| Compound | Space group | Case | Method | Remark | Result | experiment |
|---|---|---|---|---|---|---|
| NiMnF4 | Cmmm | - | PBE | not the ground state | largest local spin magnetic moment μ_spin 4.420 μ_B | - |
| tetragonal VPbO3 | - | ferromagnetic (110) sheets with alternating magnetization | HSE06 | - | largest local spin magnetic moment μ_spin 0.999 μ_B | - |
| GdB6 | Pm-3m | - | PBEsol | - | largest local spin magnetic moment μ_spin 6.713 μ_B | ordered moment 6.9 μB (for Gd, by neutron diffraction) |
| Cr3WSr4O12 | P4/mmm | - | PBE+U | - | largest local spin magnetic moment μ_spin 2.860 μ_B | - |
| EuSiAs | Pnma | - | PBE+U | - | largest local spin magnetic moment μ_spin 6.720 μ_B | - |
| CoCdF4 | Cmmm | ferromagnetic (001) sheets with alternating magnetization | HSE03 | - | largest local spin magnetic moment μ_spin 2.779 μ_B | - |
| CrNaO2 | C2/m | - | AM05 | - | largest local spin magnetic moment μ_spin 2.725 μ_B | - |
| MnBaO3 | P63cm | +1% strain along [0001], no Poisson relaxation | PBEsol | - | largest local spin magnetic moment μ_spin 2.713 μ_B; ΔE vs. the undeformed cell 0.731 meV atom⁻¹; uniaxial stress (tension positive) 2.067 GPa | MnBaO3 (P63cm): ordered moment 1.31 μB (for Mn, at 1.7 K, by neutron diffraction, on a powder) |
| NiCO3 | R-3c | - | WC | - | largest local spin magnetic moment μ_spin 1.544 μ_B | ordered moment 1.9 μB (for Ni, at 4.5 K, by neutron diffraction, on a powder) |
| Fe2Li7CsO6 | C2/m | - | r²SCAN | - | largest local spin magnetic moment μ_spin 3.500 μ_B | - |
| Cu3Gd2KS5 | Cmcm | - | PBE+U | - | largest local spin magnetic moment μ_spin 6.860 μ_B | - |
| Mo3VTe8 | P-6m2 | - | r²SCAN | - | largest local spin magnetic moment μ_spin 1.199 μ_B | - |
| KZnVF7 | Cmcm | - | r²SCAN | - | largest local spin magnetic moment μ_spin 1.000 μ_B | - |
| CeZn5 | P6/mmm | - | PBEsol | - | largest local spin magnetic moment μ_spin 0.462 μ_B | - |
| VK2F5 | C2/m | - | PBE+U | - | largest local spin magnetic moment μ_spin 1.890 μ_B | - |
| CdMnSSe | R3m | - | r²SCAN | - | largest local spin magnetic moment μ_spin 4.322 μ_B | - |